Calculated properties

monoclinic Zr5C2N3 (No. 12) | LDA | density of states within about 0.2 eV of the Fermi level: 0.281 states/eV per atom
MoSSe, 2D form | r2SCAN | work function: 4.9 eV
alpha-tin | r2SCAN+rVV10 (remark: without LO-TO splitting) | highest zone-center phonon frequency: 194 cm⁻¹ [measured: Sn (alpha-Sn, diamond structure, Fd-3m): highest zone-centre phonon = 197 cm⁻¹ (film, Raman spectroscopy)]
PtAgCuAl (F-43m) | EAM (force field) (remark: without LO-TO splitting) | highest zone-center phonon frequency: 220 cm⁻¹